- Ba3Ca2Si2N6 (space group C2/c): r²SCAN mean atomic volume 17 Å^3/atom
- Hf6FeGa2 (space group P-62m): r²SCAN B0 119 GPa
- Sc6FeAs2(10-10) slab (space group P-62m), no spin: GGA-PBEsol specific surface energy 1.1 J/m^2
- BiV5O10 (space group P1): r2SCAN+U max. atomic moment 1.40 μB, saturation magnetic polarisation Js 0.447 T, energy change from FM to the most stable non-FM ordering 4 meV per magnetic atom
- LaAl4 (space group I4/mmm): r²SCAN tensile strain at maximum stress 16 %, c-axis ideal tensile strength σ_ideal 10.0 GPa
- SrCa2MgSi2O8 (space group P-3): diffusion Monte Carlo on cohesion (with LDA's fixed nodes) DMC atomization energy per atom 6.02 eV/atom
- Ti3PbC2 (space group P63/mmc): r²SCAN magnetic moment per atom 0.0 Bohr magnetons per atom
- NbNi (space group Cmcm): r²SCAN theoretical density 8.74 g/cm3, decomposition energy ΔEd (compound minus competing phases) 94 meV/atom, cohesive energy Ec 5.67 eV/atom, DOS at EF 0.79 per eV per atom
- MgV2O2F6 (space group P1): the RPA on the spins' coupling (on r2SCAN+U's orbitals) (remark: too small to rank the orders) energy of antiparallel relative to parallel spins in the random phase approximation 0.0 meV per magnetic atom
- SrZnAsF (space group P4/nmm): AFQMC on cohesion (against r2SCAN) ΔE_coh (AFQMC − DFT) -0.13 eV/atom
- CaGaAs (space group Pnma): r²SCAN ΔHf -0.9 eV/atom
- chalcopyrite ZnSiAs2 (space group I-42d): the RPA on a reaction (on r2SCAN's orbitals) RPA energy cost of As loss as the elemental solid 0.55 eV per As atom
- AgInTeSe (space group Cc): r2SCAN+rVV10 theoretical density 5.86 g/cm3, decomposition energy ΔEd (compound minus competing phases) 7 meV/atom, cohesive energy Ec 3.16 eV/atom
- antiperovskite Sr3PN (space group Pm-3m): HSE calculated band-gap energy 1.3 eV
- Li3SbO4 (lithium orthoantimonate) (space group P2/c): r²SCAN mean atomic volume 9 Å^3/atom [experiment: volume 9.49 Å³/atom (293 K, diffraction)]
- Si2BP (space group P-4m2): r²SCAN mean atomic volume 15 Å^3/atom
- ScInO3 (space group R-3): r²SCAN calculated band-gap energy 3.9 eV
- CaAl2O4 (monocalcium aluminate) (space group P21): r²SCAN mean atomic volume 13 Å^3/atom [experiment: CaAl2O4 (P21/c): volume 12.76 Å³/atom (diffraction)]
- HfHg (space group P4/nmm): r2SCAN+rVV10 mean atomic volume 21 Å^3/atom
- MnCoB3 (space group Cmcm), u: 6.9, double counting: fixed, bands: r2scan, kelvin: 600: r2SCAN+DMFT at 600 K with U = 6.9 eV and a fixed double counting relative DMFT spectral weight of the magnetic ions at the poorer gap edge (taken as 0 for no gap or a gap set by a wide band) 0.00 %
- fcc Fe (space group Fm-3m): r²SCAN max. atomic moment 2.93 μB, saturation magnetic polarisation Js 2.70 T, absolute value of the spin polarization at EF 65.4 %, energy change from FM to the most stable non-FM ordering 296 meV per magnetic atom [experiment: ordered moment 0.7 μB (fcc, for Fe, metastable fcc phase); Fe (fcc, Fm-3m): saturation moment per atom 2.5 μB (film, metastable fcc, epitaxial, high-spin, lattice constant 3.65 A)]
- NaMgVO4 (space group Cmcm): the RPA on formation and cohesion (on r2SCAN's orbitals) RPA-calculated E_form -2.59 eV/atom
- Fe6Ga(100) slab (space group C2/m): r²SCAN specific surface energy 2.3 J/m^2
- Rb2S2 (space group P-62m), (11-20) surface: r²SCAN specific surface energy 0.2 J/m^2